First-principles data

PET-OMat-S (machine-learned potential) predicts that La3Sc3Tl2C2 (No. 115) (biaxial ε_∥ = +3%, (001) plane) has an energy relative to the unstrained cell of 15.03 meV/atom and a mean in-plane stress, positive in tension of 3.253 GPa. PET-OMat-S (machine-learned potential) gives YScInN3 (No. 156) ([11-20], [0001] shear strain component = +3.6%) a lowest optical phonon at the zone centre (negative if imaginary) of 90.69 cm⁻¹. Measurements on TiNi (P21/m) find a volume of 13.73 Å³/atom (diffraction). optB86b-vdW predicts that TiNi (No. 129) has a volume of 13.4 Å³ per atom. PBEsol gives CoAl7 (No. 47) a volume of 14.8 Å³ per atom.